First-principles data

K₂PtCl₃F (space group Amm2)
functional: r2SCAN
volume: 25.5 Å³/atom

NiSnF₆ (space group R3̄)
functional: PBE
volume: 14.0 Å³/atom
experiment: volume 13.18 Å³/atom (diffraction)

Fe₃Br₅F₂ (space group C2/m)
functional: r2SCAN+U+rVV10
volume: 23.9 Å³/atom

ThAgSi (space group P-6m2)
functional: r2SCAN
volume: 22.4 Å³/atom

rhabdophane-type CePO₄
functional: r2SCAN+U
volume: 15.9 Å³/atom
experiment: CePO4 (P21/c): volume 12.45 Å³/atom (diffraction)

Si4BiAs5 (space group P-3m1)
functional: r2SCAN+rVV10
volume: 24.7 Å³/atom

UVO₅ (space group Pma2)
functional: r2SCAN+rVV10
volume: 13.1 Å³/atom
experiment: UVO5 (Pbcm): volume 13.01 Å³/atom (diffraction)

Y₂FeSnO₇ (space group Imma)
functional: r2SCAN+U
volume: 12.1 Å³/atom

Zn₄MnTe₅ (space group I4̄)
functional: r2SCAN+rVV10
volume: 28.7 Å³/atom

Ta₄Rh₅Sb₅ (space group I4̄)
functional: r2SCAN
volume: 20.6 Å³/atom

Cs4Ni3PdCl12 (space group Im-3m)
functional: r2SCAN+U+rVV10
volume: 24.2 Å³/atom

CoSb3 (space group Im-3)
functional: PBE
volume: 23.7 Å³/atom
experiment: volume 23.05 Å³/atom (diffraction)

Nd2O2Te (space group I4/mmm)
functional: PBE
volume: 21.6 Å³/atom
experiment: volume 20.75 Å³/atom (diffraction)

RhIrIn₂ (space group Fm3̄m)
functional: r2SCAN
volume: 16.6 Å³/atom

IrBi2 (space group C2/m)
functional: r2SCAN
volume: 25.9 Å³/atom

Hf₂PdSi (space group Amm2)
functional: PBE
volume: 18.4 Å³/atom

(CNBr)(CNCl) (space group Pmmn)
functional: r2SCAN+D4
volume: 21.0 Å³/atom

YAu₆Cd (space group P4/mmm)
functional: PBE
volume: 19.5 Å³/atom

Cs₂CrCl₄ (space group I4₁md)
functional: PBE
volume: 35.1 Å³/atom

Ba₂LaSbO₆ (space group R3̄)
functional: HSE06
volume: 16.0 Å³/atom

AgSO₄ (space group C2/c)
functional: r2SCAN
volume: 13.9 Å³/atom

V₃Te₂ (space group I4/mmm)
functional: r2SCAN
volume: 21.0 Å³/atom

W₂MoO₉ (space group Cmm2)
functional: r2SCAN
volume: 15.3 Å³/atom

K4RhO4 (space group I4/m)
functional: r2SCAN
volume: 18.2 Å³/atom